Crystal, Symmetry, Case, measured, Theory, Remark, Result
Mo3Al, Immm, -, -, EAM (force field), without LO-TO splitting, highest zone-center phonon frequency 315 cm⁻¹
HfSnW2O10, Pm, -, -, GGA-PBEsol, -, mean electron effective mass 0.91 electron masses
InGaSe2 (indium gallium selenide), -, 2D slab, -, HSE, doubtful, ionization potential 6.6 eV
ZrTi2N3 (zirconium titanium nitride), Immm, "(001)-oriented surface, t_film = 13.9 Å", -, MACE-MPA-0 (machine-learned potential), -, surface energy 2.7 J/m²
Mg3ZnO4, Amm2, -, -, GGA-PBE, -, volume 13 Å³ per atom
Hf2ZrTi3C2N4, Amm2, -, -, GGA-PBE, -, formation energy -1.5 eV per atom
Hf2TiCN2, Imm2, "(010)-oriented surface, t_film = 4.5 Å", -, GGA-PBE, -, surface energy 1.6 J/m²
NaSb (sodium antimonide), P21/c, -, volume = 29.80 Å³/atom (diffraction), r²SCAN, -, volume 30 Å³ per atom
TiNbCN, I-4m2, -, -, GGA-PBEsol, -, density of states within about 0.4 eV of the Fermi level 0.345 states/eV per atom
LaLuO3 (lanthanum lutetium oxide), P-3m1, -, "LaLuO3 (Pnma): optical gap = 5.6 eV (at an unstated temperature, on a single crystal)", GGA-PBE, -, calculated widest gap near the Fermi level 4.090 eV; calculated gap between filled and empty levels 4.090 eV
LaMnAs (lanthanum manganese arsenide), P4/nmm, -, -, SevenNet-0 (machine-learned potential), without LO-TO splitting, highest zone-center phonon frequency 201 cm⁻¹
fluorite-type SrCl2, Fm-3m, "(111) surface, 4.0 Å film", bulk SrCl2 (Fm-3m): band gap = 7.5 eV, HSE06@PBE, -, calculated smallest direct gap 6.535 eV
ScAl3O6 (scandium aluminum oxide), P-3m1, "Al_Sc (q = 0) defect, 40-site supercell", -, GGA-PBEsol, -, calculated widest gap near the Fermi level 3.492 eV; calculated gap between filled and empty levels 3.492 eV
SnMoSe2S2, Pm, -, -, revPBE, doubtful: it includes the strain energy of another functional's geometry, energy of mixing from SnMoSe4 and SnMoS4 in the P21/m structure 2.217 meV/atom
Cd4S3Se, P3m1, "In_Cd defect (site 2 of 4), 25% In-doped", -, r²SCAN, -, lattice constant a 4.322 Å; lattice constant c 13.55 Å; mean distance from the doped site to its 4 nearest neighbours 2.606 Å; change in volume per atom 4.119 %
intermetallic VAlBi, P3112, -, -, WC, doubtful: it includes the strain energy of another functional's geometry, formation energy 0.2 eV per atom
MgCoF4 (magnesium cobalt fluoride), Cmmm, -, -, GGA-PBEsol, -, largest spin moment on one atom 2.627 μB; shear modulus (Hill average) 41.05 GPa; Young's modulus (Hill average) 108.9 GPa; Poisson's ratio (Hill average) 0.326; longitudinal speed of sound in a polycrystal 6.381 km/s; transverse speed of sound in a polycrystal 3.241 km/s
Al8Te2Se3S3, P3m1, -, -, MACE-MPA-0+D3(BJ) (machine-learned potential), -, formation energy -0.6 eV per atom
YGaAl2N4 (yttrium gallium aluminum nitride), C2/m, "(010)-oriented surface, t_film = 6.1 Å", -, DFT-LDA, "doubtful: the cells may differ in a second way, such as a distortion that only some of them made, so their differences needn't come from the stated change", ionization potential 4.0 eV
low quartz (SiO2), -, "(0001)-oriented surface, t_film = 9.1 Å", SiO2 (amorphous): ionisation energy = 9.4 eV, r²SCAN, -, ionization potential 8.7 eV
Ta3CN2, Imm2, "(010)-oriented surface, t_film = 4.5 Å", -, GGA-PBE, -, density of states within about 0.2 eV of the Fermi level 0.948 states/eV per atom
Ge4TeSe3, R3m, -, -, GGA-PBEsol, -, lattice constant a 7.973 Å; lattice constant c 10.11 Å
CdMgTe2 (cadmium magnesium telluride), P3m1, "(11-20)-oriented surface, t_film = 7.0 Å", -, r²SCAN, doubtful: it includes the strain energy of another functional's geometry, surface energy 0.3 J/m²
r-BN, -, "2D slab, thickness of 3 layers", -, DFT-LDA, doubtful, ionization potential 5.8 eV